First-principles data

We ran r2SCAN+rVV10 on Mn substituting for Cu in CuInTe2 [I-42d] (1 in 10) (remark: doubtful: the moment doesn't fit the electron count, so bands are partly filled on this k-mesh) and found that its calculated maximum bandgap in the neighbourhood of the Fermi energy is 0.398 eV and its calculated electronic gap between occupied and empty levels is 0.000 eV. In experiments on undoped CuInTe2 (chalcopyrite, I-42d), the band gap is 0.95 eV (298 K).
We ran HSE06 on Sn at the Al position (next to 2 P and 2 Sb) in Al3AsPSb [C2221] (site fraction 1/12) (remark: doubtful: it includes the strain energy of another functional's geometry) and found that its substitution energy is 1.92 eV.
We ran r²SCAN on a (010)-oriented Cu2F6La surface [C2/m] (8.1 Å thick film) and found that its largest atomic spin magnetic moment is 0.594 μB.
When a neutral O self-interstitial in IO2 [P21/c] (O-rich limit, 24-atom supercell) is calculated with SevenNet-l3i5+D3(BJ) (machine-learned potential), the formation enthalpy is 0.47 eV.
We ran PBEsol on the (100) surface of GaAl2N3 [C2/m] (18.5 Å film) and found that its calculated direct band gap is 1.865 eV. In the lab, GaAl2N3 (alloy, P63mc) shows a band gap of 4.87 eV (film, optical transmittance and reflectance).
When HfZr2Ag [P4/mmm] is calculated with HSE06, the calculated band gap is 0.00 eV.
When Ir at the Co position (site 2 of 4) in Co8Hf2NbSc [R3m] (site fraction 1/24) is calculated with HSE06, the electronic density of states near the Fermi level (within about 0.4 eV) is 0.797 states/eV per atom.
We ran PBEsol+D3(BJ) on a (010)-oriented CdMgSe3Zn surface [Imm2] (8.3 Å thick film) (remark: doubtful: it includes the strain energy of another functional's geometry) and found that its γ_surf is 0.61 J m-2.
We ran r²SCAN on Zn at the Al position (next to 6 Al and 6 Mn) in Al2Mn [Cmcm] (site fraction 1/24) (remark: not the ground state) and found that its a-axis length is 3.733 Å, its cell length b is 12.01 Å, its lattice constant c is 3.736 Å, its average distance from the impurity site to the 12 nearest atoms is 2.699 Å and its relative change in volume per atom is 0.116 %.
When Ga2In3N6Sc [Pmm2] is calculated with HSE06, the ΔE_mix vs. Pmm2 Ga5ScN6 and Pmm2 In5ScN6 is 24.48 meV atom⁻¹.
We ran GAM on XA-type CoGaMn2 and found that its electronic density of states near the Fermi level (within about 0.4 eV) is 0.646 states/eV per atom, its spin polarization around the Fermi energy is -32.54 % and its largest atomic spin magnetic moment is 3.432 μB.
When Hf7C2N5 [I4/mmm] is calculated with PET-OMat-S (machine-learned potential), the bulk modulus is 251 GPa.
When a (001)-oriented Ni6RhZr2 surface [C2/m] (12.0 Å thick film) is calculated with BEEF-vdW, the electronic density of states near the Fermi level (within about 0.2 eV) is 1.218 states/eV per atom.
When cubic perovskite cesium calcium hydride is calculated with PBEsol, the CBM effective mass is 0.44 m0.
When a (010)-oriented GeLi2PbS3Se surface [Cm] (13.8 Å thick film) is calculated with PBEsol, the mean distance to the closest neighbouring atom is 2.369 Å, the geometric slab thickness excluding atomic radii is 12.68 Å and the minimum interatomic distance is 2.205 Å.
When a (010)-oriented GeIrY2 surface [P21/m] (8.2 Å thick film) is calculated with optB88-vdW, the electronic density of states near the Fermi level (within about 0.2 eV) is 0.815 states/eV per atom.